PBEsol run on tetragonal BaPbSn₂O₆ (space group P4/mmm) finished: volume = 14 Å³/atom
r2SCAN run on tetragonal ordered Hg₀.₂₅Zn₀.₇₅S (space group P4̄m2) finished: volume = 21 Å³/atom
PET-MAD-S 1.6 (machine-learned potential) run on orthorhombic Ti₂VCN₂ (space group Imm2) finished: volume = 9 Å³/atom
GFN1-xTB (tight binding) run on trigonal GeSi₅ (space group P3m1), at p = 1 GPa finished: volume = 22 Å³/atom
PBEsol run on hexagonal WN (space group P6₃mc), (0001) plane strained biaxially by +1.5% finished: volume = 12 Å³/atom; vs measured: unstrained WN (P-6m2): volume 10.23 Å³/atom (diffraction)
revTPSS run on trigonal Al₃AsSb₂ (space group P3m1) finished: volume = 27 Å³/atom
PBEsol run on trigonal Ga₅BAs₆ (space group P3m1) finished: volume = 21 Å³/atom
PBEsol run on 2H-SiC, (101̄0) plane strained biaxially by +0.75% finished: volume = 10 Å³/atom; vs measured: unstrained SiC (P63mc): volume 10.34 Å³/atom (diffraction)
PBEsol run on cubic perovskite AlLaO₃ finished: volume = 11 Å³/atom; vs measured: volume 11.08 Å³/atom (diffraction)
PBEsol run on SrCaSn2O6 (space group P4/mmm) finished: volume = 13 Å³/atom
Stillinger-Weber (force field) run on monoclinic Cd₃Zn₂S₃Se₂ (space group Cm), uniaxial strain ε = +0.75% along [001] finished: volume = 24 Å³/atom
MACE-MPA-0 (machine-learned potential) run on cubic Fe₇W (space group Im3̄m) finished: volume = 12 Å³/atom